DFT results

Be2PN3 (Cmc2_1), pressure: 2.5 GPa by DFT-PBEsol (remark: without LO-TO splitting) -> ω_max(Γ) 1023 1/cm
NbGa (Cmcm), -1.5% biaxial strain in the (010) plane, other dimensions held by TM (remark: doubtful: the cell isn't fully relaxed) -> electronic density of states near the Fermi level (within about 0.2 eV) 0.259 states/eV per atom, ⟨v_F⟩ 4.728 10⁵ m/s, strain energy 11.41 meV per atom, mean in-plane stress (negative in compression) -7.336 GPa
Cu3VSe3Te (R3m) by PET-OMAD-S+D3(BJ) (machine-learned potential) -> mean atomic volume 20.3 Å^3/atom
spinel Ni2GeO4, pressure: 4 GPa by DFT-PBEsol (remark: without LO-TO splitting) -> ω_max(Γ) 694 1/cm
rocksalt CdO, -0.75% biaxial strain parallel to (110) by DFT-PBEsol -> lowest zone-center optical phonon frequency (negative if imaginary) 248.2 1/cm
TaGeP (P4/nmm) by DFT (r2SCAN) -> crystallographic density D_x 9.904 g cm⁻³, average distance from each atom to its closest neighbor 2.564 angstrom, unit cell dimension a 3.504 angstrom, unit-cell edge length c 7.771 angstrom, average nearest-neighbor distance at the 8-coordinate Ge site 2.610 angstrom
BaAl2SnO6 (P-3m1) by rVV10 (remark: without LO-TO splitting) -> ω_max(Γ) 933 1/cm
marcasite FeS2 (Pnnm), pressure: 8 GPa by DFT (r2SCAN) (remark: without LO-TO splitting) -> ω_max(Γ) 489 1/cm [observed: FeS2 (Pnnm) at ambient pressure: highest zone-centre phonon = 455 cm⁻¹ (Raman scattering)]
ZrSn2 (Cmcm) by SOGGA -> E_form -0.57 eV/atom
Sc2InAlN4 (P3m1) by LDA+SOC -> C13 134.0 GPa, C33 175.8 GPa, C44 61.74 GPa, Poisson's ratio ν_H in the Hill approximation 0.351, aggregate compressional wave velocity V_P 7.147 km/s, transverse sound velocity v_t of the polycrystalline aggregate 3.424 km/s
GaGeSb (P-3m1) by hybrid DFT (HSE06) -> C33 123.7 GPa, C44 34.43 GPa, Poisson's ratio ν_H in the Hill approximation 0.230, empirically estimated Vickers hardness 5.579 GPa, aggregate compressional wave velocity V_P 4.418 km/s, transverse sound velocity v_t of the polycrystalline aggregate 2.618 km/s
CeCo2P2 (I4/mmm) by DFT (r2SCAN) (remark: doubtful) -> electronic density of states near the Fermi level (within about 0.2 eV) 0.698 states/eV per atom, spin polarization near the Fermi level -42.90 %, largest local magnetic moment (spin contribution) 1.080 μ_B
Zn2RhCu (P4mm) by WC -> mean atomic volume 13.1 Å^3/atom
MgZnSn2P3Sb (P1) by hybrid DFT (HSE06) -> max. Γ phonon freq. (computed cell) 363.6 1/cm, ΔE_mix vs. C2 Zn2Sn2P3Sb and C2 Mg2Sn2P3Sb 6.491 meV per atom
SrNi2As2 (I4/mmm) by SevenNet-0 (machine-learned potential) -> E_form -0.68 eV/atom
TlCl2Br (Cm), pressure: 1.5 GPa by r2SCAN+D3(BJ) -> calculated minimum direct band gap 2.130 eV
W3Mo (Fm-3m) by DFT-PBEsol (remark: doubtful) -> electronic density of states near the Fermi level (within about 0.2 eV) 0.492 states/eV per atom
CaLa2SbN (P4/mmm) by DFT-PBEsol (remark: without LO-TO splitting) -> ω_max(Γ) 322 1/cm
TiPtHg (P4/nmm) by MACE-MPA-0 (machine-learned potential) -> G_Hill 27.34 GPa, modulus of elasticity (Hill average) 74.68 GPa, C11 120.5 GPa, C12 98.49 GPa, C13 81.49 GPa, C33 94.12 GPa
MgHgZn2Te4 (P3m1), -1% biaxial strain in the (0001) plane by PBE0 (remark: without LO-TO splitting) -> ω_max(Γ) 277 1/cm
Cu2HgSiSe4 (I-42m), -4.5% biaxial strain parallel to (001) by DFT (r2SCAN) -> mean atomic volume 21.8 Å^3/atom
Ni6Au3Zn2Cu (C2/m) by PET-OMat-S (machine-learned potential) -> transverse sound velocity v_t of the polycrystalline aggregate 2.029 km/s, Debye temperature Θ_D from the average sound velocity 288.7 K
LaPdMnGe2 (I-4m2), pressure: 5 GPa by DFT (LDA) -> mean atomic volume 17.3 Å^3/atom
SrMgSi3 (I-4m2) by BEEF-vdW -> electronic density of states near the Fermi level (within about 0.2 eV) 0.302 states/eV per atom
Fe9ZnCd2 (Cmmm) by TM (remark: doubtful: it includes the strain energy of another functional's geometry) -> ΔE_mix vs. P4/mmm Fe3Zn and P4/mmm Fe3Cd 155.4 meV per atom
GaAl3N3As (P3m1), (0001) biaxial strain, ε_∥ = -2.4%, ε_⊥ = 0 by DFT-PBEsol (remark: doubtful) -> strain energy 14.50 meV per atom
NbS2H (R3m) by r2SCAN+rVV10 -> calculated band-gap energy 1.86 eV
Ag2Sb (Fm-3m) by RPA@r2SCAN -> E_form 0.17 eV/atom
NbMnRuIr (F-43m), -0.5% biaxial strain parallel to (111) by DFT (r2SCAN) -> mean atomic volume 15.0 Å^3/atom
Al5AsSb4 (R3m) by DFT (r2SCAN) -> calculated band-gap energy 0.83 eV
Mn3CdN (Pm-3m) by DFT-PBEsol (remark: not the ground state) -> net spin moment 0.85 μB per atom
VCoSi (F-43m), +1.6% biaxial strain parallel to (001) by DFT-PBEsol -> strain energy 7.397 meV per atom, mean in-plane stress (negative in compression) 5.745 GPa